Computed values

- Pu₃Al [P4mm], Sn at the Al position, sublattice concentration 1/8: rVV10 mean density of states in a window of roughly ±0.4 eV centred on EF 2.338 states/eV per atom, total magnetic moment per cell 0.032 μB, maximum local spin moment 3.832 μB
- Mg₃Ir₃ZnGa₂ [P6̄2m], Pt at the Ir position, sublattice concentration 1/9: DFT-r2SCAN mean density of states in a window of roughly ±0.4 eV centred on EF 0.281 states/eV per atom
- Ga [Cmcm]: r2SCAN+D3(BJ) mean atomic volume 17.7 Å3/atom [experimental value: volume 18.68 Å³/atom (257 K, diffraction)]
- RaAgPoF [P4/nmm], (101) surface, 8.4 Å film: SCAN+rVV10 ionization energy 2.66 eV